MACE-MPA-0 (machine-learned potential) run on BiSbSe3 (R3m, no. 160) (remark: doubtful: it includes the strain energy of another functional's geometry) finished: enthalpy of formation = -0.32 eV per atom
DFT (PBEsol) run on NbTaLa2O8 (C2, no. 5) finished: volume = 13.5 Å^3/atom
DFT (PBEsol) run on Ni2GeSi (Pmc21), (010) surface, 5.6 Å film finished: average nearest-neighbor distance = 2.262 Å, slab thickness between the outermost nuclei = 4.179 Å, separation of the closest pair of atoms = 2.220 Å
rVV10 run on PdSeS (P21/c, no. 14), neutral Se antisite on the Pd site (site 1 of 2), 24-atom supercell, referenced to the pure elements finished: defect formation energy = 1.51 eV
PET-OMat-S (machine-learned potential) run on HfTi3AuZn (Cm) finished: Hill shear modulus = 47.75 GPa, polycrystalline Young's modulus (Hill) = 126.0 GPa, ω_max(Γ) of the simulation cell = 271.3 1/cm, ΔH_mix relative to Hf4AuZn (C2/m) and Ti4AuZn (C2/m) = 18.13 meV/atom
DFT (PBE) run on tantala (Cmmm, no. 65), N incorporated on the O sublattice (site 1 of 3), 1/20 substitution finished: computed largest gap near E_F = 1.207 eV, computed occupied-unoccupied gap = 0.619 eV; vs measured: Ta2O5 (phase not stated): band gap = 4.0 eV (n-type)
hybrid DFT (HSE06) run on CuPt-ordered In2PAs finished: computed minimum direct band gap = 0.866 eV
r²SCAN+D3(BJ)-ATM run on sulvanite-type copper niobium sulfide (P-43m, no. 215) finished: volume = 20.2 Å^3/atom; vs measured: volume = 20.80 Å³/atom (294 K, diffraction)
DFT (r2SCAN) run on GaIn2AsSb2 (Imm2, no. 44), (100) surface plane, d_slab = 8.9 Å finished: VBM depth below vacuum = 4.83 eV
hybrid DFT (HSE06) run on Ga3InTeSe3 (P1, no. 1), Ge incorporated on the Ga sublattice (site 5 of 6), 1/12 substitution (remark: doubtful: the step to a band edge, which was taken from another method's bands, may not hold here) finished: computed occupied-unoccupied gap = 0.000 eV
LAK run on lonsdaleite silicon, substitutional N impurity, doped with 6.25% nitrogen and biaxially strained by -1.5% in the (0001) plane finished: computed occupied-unoccupied gap = 0.000 eV
hybrid DFT (HSE06) run on zinc metatitanate (Pna21, no. 33), (010) surface plane, d_slab = 5.1 Å finished: VBM depth below vacuum = 7.53 eV
PET-OMat-S (machine-learned potential) run on Sn2Mn3V3 (P-6m2, no. 187) finished: volume = 14.5 Å^3/atom
rev-vdW-DF2 run on SnZnAsP (Cc, no. 9) finished: volume = 24.9 Å^3/atom
DFT (r2SCAN) run on Bi3Ga2In (P3m1, no. 156), Sn incorporated on the Ga sublattice (site 1 of 2), 25% Sn-doped finished: DOS within ~0.4 eV of E_F = 0.218 states/eV per atom
PET-MAD-S 1.6+D3(BJ) (machine-learned potential) run on HgCd5S6 (Cm, no. 8), (010) surface plane, d_slab = 12.6 Å finished: surface energy = 0.57 J/m²